DFT results

Calculations on K<sub>2</sub>LaNb<sub>5</sub>O<sub>15</sub> (P4/mbm) with DFT-r2SCAN yield a theoretical density of 4.90 g/cm³, a decomposition energy ΔE<sub>d</sub> (compound minus competing phases) of -13 meV atom⁻¹ and a cohesive energy of 6.50 eV/atom.
Calculations on LaTiNbO6 (P21/c) with at 0 K, the Pockels tensor yield a largest clamped electro-optic coefficient of 0.00 pm/V, a largest clamped electro-optic figure of merit n³r/ε with ε along the field of 0.00 pm/V and a clamped n³r along the optimal direction of 0.0 pm/V.
Calculations on K<sub>5</sub>NaO<sub>2</sub>Cl<sub>2</sub> (Amm2) with r2SCAN+rVV10, at 0 K, by one route yield a spontaneous polarisation of 2.3 μC/cm².
With DFT-HSE06, we obtain for Al2SnS4 (I4) a calculated bandgap energy of 2.74 eV.
Calculations on Rb<sub>2</sub>GeS<sub>3</sub> (C2/m) with DFT-HSE06 yield a calculated min. direct gap of 3.27 eV.
Calculations on Heusler LuPd<sub>2</sub>Sn with DFT-r2SCAN yield a volume of 18.5 Å³ per atom. When it is measured, the volume is 18.34 Å³/atom (diffraction).
With r2SCAN+rVV10, we obtain for CaCuP (P63/mmc) a formation energy per atom of -1.00 eV/atom.
With DFT-HSE06, we obtain for lithium metaborate (Pmc2<sub>1</sub>) a volume of 7.1 Å³ per atom. Experiment gives LiBO2 (P21/c) a volume of 9.26 Å³/atom (diffraction).
Calculations on CsCl-type YAl with DFT-r2SCAN yield a hyperbolic bandwidth of 0.00 eV, a C* of 3, a L* colour parameter of 83, an a* value of -1, a CIELAB yellow-blue coordinate b* of 3 and a minimum plasma frequency over polarization directions of 3.77 eV.
Calculations on VOBr (Pmmn) with r2SCAN+rVV10 yield a magnetization M of 0.00 μB/atom.
Calculations on Na<sub>2</sub>RhSb (F-43m) with DFT-r2SCAN yield a minimum plasma frequency over polarization directions of 5.17 eV, a solar absorptance α<sub>s</sub> (flat surface) of 42 %, a LSPR quality factor −ε′/ε″ (λ = 633 nm) of 1.20, a reflectivity R(λ = 633 nm) of 66 %, a light transmittance τ<sub>v</sub> of a layer of thickness 10 nm under daylight illumination of 71 % and a polarization contrast in reflectance at 633 nm of 0 points.
Calculations on PbCu2Te3 (P21/m) with r2SCAN, from the optical spectrum yield an ω<sub>p</sub>,intra of 3.57 eV.
With r2SCAN linear response, we obtain for rhombohedral dichromium trisulfide (transition: Curie) a Weiss constant θ from linear-response J<sub>ij</sub> of -27 K. Experiment gives Cr2S3 (R-3) a Curie-Weiss temperature of -610 K (rhombohedral, fitted over 245-940 K).
With DFT-r2SCAN, we obtain for SrRh2P2 (I4/mmm) a volume of 18.5 Å³ per atom.
With DFT-r2SCAN, we obtain for copper tungsten selenide (I-42m) a magnetization M of 0.00 μB/atom.
With DFT-r2SCAN, we obtain for FeRhIr<sub>4</sub> (P4/mmm) a calculated bandgap energy of 0.00 eV.
Calculations on caustic potash (Cmc2<sub>1</sub>) with r2SCAN+rVV10 yield a polar well depth of 22.1 meV atom⁻¹ and a barrier height ΔE for switching the polarization from +P to −P of 22.1 meV atom⁻¹.
Calculations on Lu<sub>3</sub>Ru<sub>3</sub>SiAs<sub>2</sub> (P-62m) with DFT-r2SCAN yield a theoretical density of 10.92 g/cm³, a decomposition energy ΔE<sub>d</sub> (compound minus competing phases) of -28 meV atom⁻¹, a cohesive energy of 5.80 eV/atom and a Fermi-level density of states of 0.23 per eV per atom.
Calculations on NH<sub>4</sub>Na<sub>2</sub>I<sub>3</sub> (Imm2) with r2SCAN+rVV10 yield a volume of 22.8 Å³ per atom.
With PET-OMat, anharmonic (SCPH), on a structure that the potential relaxed and DFT didn't, we obtain for Cs<sub>2</sub>PdAs<sub>2</sub> (Cmcm) (temperature: 600) a minimum static SCPH frequency in the supercell at 600 K with a machine-learning interatomic potential of 13 cm^-1, a static frequency of the softest cell-doubling mode at 600 K (SCPH, machine-learned potential) of 17 cm^-1, a static ω(Γ) of the lowest optical branch at T = 600 K (SCPH, MLIP) of 22 cm^-1, an anharmonicity measure σ^A at 600 K (SCPH, MLIP) of 0.43, an equilibrium volume at 600 K (SCPH, MLIP) of 37.88 Å³ per atom and a vibrational free energy at 600 K from SCPH with a machine-learned potential of -269.9 meV atom⁻¹.
Calculations on Be(BF<sub>4</sub>)F (Cc) (gap: HSE06, wavelength: 150, thickness: 500) with r2SCAN+rVV10 with independent particles and HSE06's gap, at 150 nm yield a real part of the refractive index at 150 nm (provided the direct gap exceeds the photon energy) of 1.39 and a birefringence at 150 nm (if below the direct band gap) of 0.004.
With Boltzmann equation in r2SCAN, we obtain for La<sub>2</sub>MgGeO<sub>6</sub> (R-3) (temperature: 300, grain: 20) an average lattice thermal conductivity at 300 K from the Boltzmann transport equation with r2SCAN of 3.02 W/m·K, a lowest principal lattice thermal conductivity at 300 K from the phonon Boltzmann equation with r2SCAN force constants of 2.71 W/m·K, a κ<sub>L</sub>,max/κ<sub>L</sub>,min at 300 K (r2SCAN, BTE) of 1.34, an average phonon broadening relative to mode frequency at 300 K from the BTE with the r2SCAN functional of 2.9 %, a Wigner coherence term as a fraction of the total lattice thermal conductivity at 300 K (r2SCAN, Boltzmann transport) of 13 % and a r2SCAN κ<sub>ph</sub> at 300 K for a crystallite size of 20 nm of 2.2 W/m·K.
Calculations on Li2SrCu2N2 (I41/amd) (temperature: 300) with Boltzmann equation in PET-MAD, on a structure that the potential relaxed and DFT didn't yield a relative coherence contribution to the lattice thermal conductivity at 300 K (BTE, machine-learned potential) of 6 %, a four-phonon scattering fraction for heat-carrying phonons at 300 K (BTE, MLIP) of 9 % and a phonon MFP at 50% of cumulative κ<sub>L</sub> at 300 K from the Boltzmann transport equation with an MLIP of 17.2 nm.
Calculations on Ra<sub>2</sub>CuHg (R3m) with DFT-r2SCAN yield a formation energy per atom of -0.20 eV/atom.
Calculations on Ti2MoSn (Fm-3m) with DFT-r2SCAN yield a formation energy per atom of -0.28 eV/atom.
Calculations on Sr<sub>3</sub>Zr<sub>2</sub>O<sub>7</sub> (I4/mmm) with DFT-HSE06 yield a calculated bandgap energy of 4.76 eV.
With r2SCAN+rVV10, we obtain for Rb2HfSe3 (Cmcm) a theoretical density of 4.84 g/cm³, a decomposition energy ΔE<sub>d</sub> (compound minus competing phases) of -55 meV atom⁻¹ and a cohesive energy of 4.31 eV/atom.
Calculations on BaBrCl (F-43m) with DFT-r2SCAN yield an optical permittivity ε<sub>opt</sub> of 2.96.
With r2SCAN+rVV10, we obtain for Zr<sub>2</sub>S (Pnnm) a magnetization M of 0.00 μB/atom.
Calculations on SrIn3 (P63/mmc) with r2SCAN, from the optical spectrum yield an ω<sub>p</sub>,intra of 5.17 eV.
With DFT-HSE06, we obtain for NbReO6 (R3) a calculated min. direct gap of 3.23 eV.
Calculations on Cu2ZnGa (Pnma) with PBEsol, at 300 K with vibrations yield a vibrationally corrected PBEsol equilibrium volume at 300 K of 12.90 Å³ per atom.